{"formula": "BiO6Ra2Sc", "sg": "No. 225", "xc": "DFT-PBEsol", "εs": 27.1}
{"formula": "AgGaZr2", "sg": "No. 123", "xc": "SOGGA", "E_f [eV atom⁻¹]": -0.37}
{"formula": "Br2Ca3IP", "sg": "No. 123", "case": "on the lattice of Ca3AsIBr2", "xc": "DFT-PBEsol", "⟨ε∞⟩": 5.404, "direction-averaged n(0)": 2.325}
{"formula": "La2NSc2Sn2", "sg": "No. 139", "xc": "DFT (LDA)", "V/N [Å3/atom]": 23.2}
{"formula": "Cd2Si2BiAs3", "sg": "C2", "xc": "DFT-r2SCAN", "remark": "without LO-TO splitting", "highest-frequency Γ mode without LO–TO splitting [cm⁻¹]": 365}
{"formula": "CrLa2MoO8", "sg": "No. 5", "xc": "vdW-DF2", "computed electronic band gap [eV]": 0.00}
{"formula": "Cu6MoZn", "sg": "No. 123", "xc": "AM05", "computed electronic band gap [eV]": 0.00}
{"formula": "Cr2Pt3", "sg": "I4/mmm", "xc": "DFT-PBEsol", "V/N [Å3/atom]": 13.5}
{"formula": "Hf2Ta3Pt", "sg": "R-3m", "xc": "DFT-HSE06", "remark": "without LO-TO splitting", "highest-frequency Γ mode without LO–TO splitting [cm⁻¹]": 242}
{"formula": "YNbN2", "sg": "R-3m", "xc": "DFT-PBEsol", "C13 [GPa]": 168.3, "C33 [GPa]": 429.3, "C44 [GPa]": 184.2, "isotropically averaged Drude plasma energy [eV]": 5.521, "Drude ħω_p (ab-plane component) [eV]": 5.994, "free-carrier plasma energy in the c direction [eV]": 4.427}
{"formula": "Si2SrYZn2", "sg": "No. 164", "xc": "MACE-MPA-0 (machine-learned potential)", "G_Hill [GPa]": 45.50, "modulus of elasticity (Hill average) [GPa]": 110.3, "C11 [GPa]": 155.5, "C12 [GPa]": 34.57, "C13 [GPa]": 36.28, "C33 [GPa]": 77.78}
{"formula": "HfMo4TaW2", "sg": "No. 123", "xc": "DFT-r2SCAN", "DOS near EF (about ±0.2 eV) [states/eV per atom]": 0.561}
{"formula": "BaPt", "sg": "No. 194", "xc": "DFT-PBEsol", "V/N [Å3/atom]": 29.3, "expt.": "volume = 30.01 Å³/atom (293 K, diffraction)"}
{"formula": "RbKCaSnO4", "sg": "P2/m", "xc": "DFT-PBEsol", "V/N [Å3/atom]": 15.2}
{"formula": "LiRhSiTi", "sg": "No. 216", "xc": "WC", "remark": "doubtful", "hole effective mass mh* harmonically averaged over directions [mₑ]": 1.117}
{"formula": "B6TaW2", "sg": "No. 166", "xc": "PET-OMAD-S (machine-learned potential)", "V/N [Å3/atom]": 8.8}
{"formula": "S3TeV2", "sg": "No. 156", "xc": "DFT (LDA)", "DOS near EF (about ±0.2 eV) [states/eV per atom]": 0.901, "maximum site-projected spin moment [μ_B]": 0.000}
{"formula": "chalcopyrite P2SiZn", "sg": "No. 122", "xc": "r2SCAN50", "computed electronic band gap [eV]": 4.09, "expt.": "band gap = 2.05 eV (chalcopyrite, single crystal, 298 K, approximate value)"}
{"formula": "RbNa4CuO2Se", "sg": "P4/mmm", "case": "on the lattice of KNa4CuO2Se", "xc": "DFT-PBEsol", "computed electronic band gap [eV]": 1.47}
{"formula": "H2HfS", "sg": "No. 160", "xc": "DFT-PBEsol", "remark": "without LO-TO splitting", "highest-frequency Γ mode without LO–TO splitting [cm⁻¹]": 1463}
{"formula": "AgCaCuLa", "sg": "No. 216", "xc": "PET-OMAD-S (machine-learned potential)", "polycrystalline P-wave velocity [km/s]": 3.569, "polycrystalline shear wave velocity [km/s]": 1.816, "Debye characteristic temperature from elastic data [K]": 209.7}
{"formula": "BaAg3Pb", "sg": "I4mm", "xc": "DFT-HSE06", "E_f [eV atom⁻¹]": -0.22}
{"formula": "Mg3PbSe4", "sg": "I-42m", "xc": "rMS-RPBEl", "V/N [Å3/atom]": 30.2}
{"formula": "Al2AsIn3N4", "sg": "No. 160", "case": "-3% biaxial strain in the (10-10) plane", "xc": "DFT-r2SCAN", "DOS near EF (about ±0.2 eV) [states/eV per atom]": 0.051, "total energy per atom referenced to zero strain [meV/atom]": 20.11, "average in-plane stress (tensile positive) [GPa]": -6.709}
{"formula": "I4NbO2Ta", "sg": "No. 8", "xc": "r2SCAN+D3(BJ)", "remark": "doubtful: the cell and its end members may not have kept one structure", "ΔE_mix vs. C2/m TaOI2 and C2/m NbOI2 [meV/atom]": -1.797}
{"formula": "PbTe", "sg": "No. 194", "case": "-0.8% uniaxial strain along [11-20]", "xc": "DFT-r2SCAN", "frequency of the lowest Γ-point optical mode (negative values denote imaginary frequencies) [cm⁻¹]": -30.00}
{"formula": "Br5ClNa2V2", "sg": "No. 38", "xc": "r2SCAN+rVV10", "remark": "not the ground state", "maximum site-projected spin moment [μ_B]": 2.603}
{"formula": "AlPd6Y", "sg": "No. 123", "xc": "HSE12s", "computed electronic band gap [eV]": 0.00}
{"formula": "Cu2ZnSiS4", "sg": "Pc", "case": "+0.75% biaxial strain in the (001) plane", "xc": "DFT-r2SCAN", "computed electronic band gap [eV]": 2.08, "expt.": "unstrained Cu2ZnSiS4 (wurtz-stannite, Pmn21): band gap = 2.99 eV (indirect, E perpendicular to c, extrapolated to 0 K)"}
{"formula": "hexagonal Si2Y", "case": "+1.2% uniaxial strain along [1-100]", "xc": "r2SCAN+rVV10", "remark": "doubtful", "total energy per atom referenced to zero strain [meV/atom]": -2.997}
{"formula": "MgZn3", "sg": "No. 194", "xc": "DFT-HSE06", "remark": "doubtful: the k-mesh, or the interpolation on it, may be too coarse", "DOS near EF (about ±0.2 eV) [states/eV per atom]": 0.237}
{"formula": "orthorhombic BeN2Si", "sg": "No. 33", "case": "at 2.5 GPa", "xc": "DFT-PBEsol", "εs": 8.7}